{"formula": "S₈Ta₅", "sg": "C2/m", "xc": "r²SCAN+D3(BJ)", "volume per atom [Å³ per atom]": 17.9}
{"formula": "SnTi₆Zn", "sg": "P4/mmm", "case": "-0.75% (001) biaxial strain", "xc": "PET-MAD-S 1.6 (machine-learned potential)", "volume per atom [Å³ per atom]": 17.0}
{"formula": "KIn2TiCl6", "sg": "R3", "case": "-2% uniaxial strain along [1-100]", "xc": "PET-OMat-S (machine-learned potential)", "volume per atom [Å³ per atom]": 31.4}
{"formula": "Li₃NbS₂Se₂", "sg": "Cmm2", "xc": "r2SCAN", "volume per atom [Å³ per atom]": 29.0}
{"formula": "AgCu₄Ni₅Sn₂", "sg": "Cm", "xc": "HSE06", "volume per atom [Å³ per atom]": 13.1}
{"formula": "rubidium tetrachloroaurate", "sg": "P2₁/c", "xc": "PET-OMAD-S+D3(BJ) (machine-learned potential)", "volume per atom [Å³ per atom]": 27.0, "experimental value": "RbAuCl4 (C2/c): volume 29.33 Å³/atom (diffraction)"}
{"formula": "Br₂Cl₂I₂Rb₂Te", "sg": "C2/m", "case": "uniaxially strained by -3% along [010]", "xc": "PBEsol", "volume per atom [Å³ per atom]": 35.6}
{"formula": "CoGeSi", "sg": "Pnma", "case": "uniaxially strained by +1% along [010]", "xc": "r2SCAN", "volume per atom [Å³ per atom]": 14.1}
{"formula": "As₂Hf₆Ni", "sg": "P6̄2m", "xc": "HISS", "volume per atom [Å³ per atom]": 18.7}
{"formula": "Ge₆MnNi₄", "sg": "I4̄2m", "xc": "SevenNet-l3i5 (machine-learned potential)", "volume per atom [Å³ per atom]": 15.3}
{"formula": "Ga₅MgPt₄", "sg": "Cm", "case": "uniaxially strained by -1% along [001]", "xc": "HSEsol", "volume per atom [Å³ per atom]": 16.1}
{"formula": "Co₄Ir₃Rh", "sg": "P4mm", "xc": "PBEsol", "volume per atom [Å³ per atom]": 12.2}
{"formula": "Li₂ScTe₄Y", "sg": "Imma", "xc": "SevenNet-l3i5 (machine-learned potential)", "volume per atom [Å³ per atom]": 27.5}
{"formula": "rhombohedral bismuth ferrite", "xc": "SevenNet-l3i5 (machine-learned potential)", "volume per atom [Å³ per atom]": 12.9, "experimental value": "volume 12.47 Å³/atom (295 K, diffraction)"}
{"formula": "Cd6S5Te", "sg": "R3", "case": "at 4.5 GPa", "xc": "Stillinger-Weber (force field)", "volume per atom [Å³ per atom]": 24.4}
{"formula": "S₂Se₄Sn₂Zr", "sg": "Cm", "case": "P = 2 GPa", "xc": "PET-OMat-S+D3(BJ) (machine-learned potential)", "volume per atom [Å³ per atom]": 23.1}
{"formula": "1T-niobium disulfide", "sg": "P3̄m1", "case": "uniaxially strained by -1% along [112̄0]", "xc": "r²SCAN+D3(BJ)", "volume per atom [Å³ per atom]": 19.1}
{"formula": "Y2CrRu2", "sg": "Immm", "xc": "PBEsol", "volume per atom [Å³ per atom]": 18.8}
{"formula": "MnPtBi2O8", "sg": "Cmmm", "xc": "PBEsol", "volume per atom [Å³ per atom]": 12.5}
{"formula": "wolframite-type MgWO4", "sg": "P2/c", "xc": "TM", "volume per atom [Å³ per atom]": 11.0, "experimental value": "volume 11.00 Å³/atom (diffraction)"}
{"formula": "Heusler Co₂GeMn", "xc": "PBEsol", "volume per atom [Å³ per atom]": 11.3}
{"formula": "NbTi4Mo5", "sg": "P4/mmm", "xc": "PET-OMat-S (machine-learned potential)", "volume per atom [Å³ per atom]": 16.0}
{"formula": "Bi₂GeTe₄", "sg": "R3m", "case": "ordered R3m structure with 20% unlike-atom pairs", "xc": "rev-vdW-DF2", "volume per atom [Å³ per atom]": 32.6, "experimental value": "Bi2GeTe4 (R-3m): volume 29.61 Å³/atom (diffraction)"}
{"formula": "MgZnZr", "sg": "P4/nmm", "xc": "HSE06", "volume per atom [Å³ per atom]": 19.8}
{"formula": "HfN₆Y₅", "sg": "C2/m", "case": "P = 15 GPa", "xc": "PBEsol", "volume per atom [Å³ per atom]": 12.8}
{"formula": "SbSc₂Se", "sg": "Pmmn", "xc": "r²SCAN+D3(BJ)-ATM", "volume per atom [Å³ per atom]": 23.0}
{"formula": "LaCuO3", "sg": "Pm-3m", "xc": "TM", "volume per atom [Å³ per atom]": 11.4, "experimental value": "LaCuO3 (P4/mmm): volume 11.59 Å³/atom (diffraction)"}
{"formula": "Mg4Pt2PdCu", "sg": "R-3m", "xc": "HSE06", "volume per atom [Å³ per atom]": 15.6}
{"formula": "Ag₃NiPt₂", "sg": "C2/m", "xc": "EAM (force field)", "volume per atom [Å³ per atom]": 14.9}
{"formula": "MgO₄Sn₃", "sg": "P4mm", "case": "P = 2 GPa", "xc": "r²SCAN+D3(BJ)", "volume per atom [Å³ per atom]": 16.2}
{"formula": "Li3SbS4", "sg": "I4/mmm", "case": "at 1.5 GPa", "xc": "r2SCAN", "volume per atom [Å³ per atom]": 17.1}
{"formula": "TaSeS", "sg": "R3m", "case": "R3m order with 30% unlike pairs", "xc": "rev-vdW-DF2", "volume per atom [Å³ per atom]": 20.6}